Simulation summary

At the DFT (r2SCAN) level, NbZnNO (space group P4/nmm, no. 129) shows a ρ_calc of 7.125 g cm⁻³, a nearest-neighbor distance averaged over all atoms of 2.196 Å, an a-axis length of 3.156 Å, a c-axis length of 8.813 Å and a mean bond length between the Zn site and its 8 nearest neighbours of 2.508 Å. At the hybrid DFT (HSE06) level, PbZn₃SSe₃ (space group Pmm2, no. 25) (+1.5% uniaxial strain along [010], other dimensions held) shows a nearest-neighbor distance averaged over all atoms of 2.515 Å, a shortest center-to-vertex distance in the Zn coordination polyhedron of 2.412 Å and a longest Zn bond length in the first coordination shell of 2.727 Å. According to DFT-LDA, ScTaN2O (space group P4mm) has a conduction-band effective mass of 0.28 m_0. According to rev-vdW-DF2, W2VS4Se2 (space group P3m1) (spins alternating (10-10) planes) has a density of states within about 0.4 eV of the Fermi energy of 0.289 states/eV per atom, a maximum local spin moment of 0.000 μ_B and a ΔE with respect to the FM-initialized state of 28.66 meV per V atom. According to PBEsol+DMFT, Fe8Hg (space group I4/mmm) has a largest persistent d-electron local moment in the paramagnet of 2.175 μ_B and a largest instantaneous d-shell moment m_inst of 2.557 μ_B. At the hybrid DFT (HSE06) level, ScTe (space group P63/mmc) shows a density of states within about 0.2 eV of the Fermi energy of 0.426 states/eV per atom. According to DFT (r2SCAN), TaAs₂PO₁₀ (space group Fmmm, no. 69) (at 8 GPa) has a calculated band gap of 1.9 eV. At the r2SCAN+D3(BJ) level, orpiment (diarsenic trisulfide) (space group P2₁/c, no. 14) (+1% biaxial strain in the (010) plane) shows an a-axis length of 4.323 Å, a unit cell dimension b of 9.565 Å, a c-axis length of 12.29 Å, a ρ_calc of 3.423 g cm⁻³, a nearest-neighbor distance averaged over all atoms of 2.269 Å and a shortest center-to-vertex distance in the S coordination polyhedron of 2.252 Å. In the lab, As2S3 (monoclinic layered orpiment, P21/c) shows a = 4.22, b = 9.57, c = 11.46 Å (powder XRD, on the paper's own axes). In the lab, unstrained As2S3 (orpiment, P21/c) shows a density of 3.49 g/cm³ (specific gravity). According to HSE06+D3(BJ), a two-dimensional structure of Ga₄TeSeS₂ (remark: doubtful) has a CBM depth below vacuum of 3.6 eV. According to DFT (PBEsol), W₂B₃ (space group Imm2, no. 44) (-0.5% biaxial strain in the (100) plane) has a cell volume per atom of 10 Å³ per atom. According to PBEsol0, C₈H₁₀N₁₄O₄ (space group P1̄, no. 2) (+1% biaxial strain in the (001) plane) has a calculated band gap of 3.9 eV. At the PBEsol+DMFT level, CrCoPt2 (space group P4/mmm) (+1.5% biaxial strain in the (001) plane) shows a largest persistent d-electron local moment in the paramagnet of 2.991 μ_B and a largest instantaneous d-shell moment m_inst of 3.392 μ_B. At the PET-MAD-S 1.6 (machine-learned potential) level, SnHg₂STe₂ (space group P3m1, no. 156) shows a lowest optical-branch frequency at the BZ center (negative for an imaginary mode) of 23.15 cm-1. According to DFT (r2SCAN), scheelite-type lutetium vanadate (space group I4₁/a, no. 88) (+3% uniaxial strain along [110], other dimensions held) has a strong-absorption onset (α = 10 μm⁻¹) of 3.389 eV, a reflectance (589 nm) of 18.26 %, a real refractive index (589 nm) of 2.492, a k (589 nm) of 0.000, a real refractive index (193 nm) of 2.175 and a k (193 nm) of 1.365. At the mBJ level, NaMoGa₂F₆ (space group Fm3̄m, no. 225) shows a total magnetic moment per atom of 0.3 μB per atom. At the DFT (r2SCAN) level, Pb₆CdSnS₈ (space group P2/m, no. 10) shows a cell volume per atom of 26 Å³ per atom.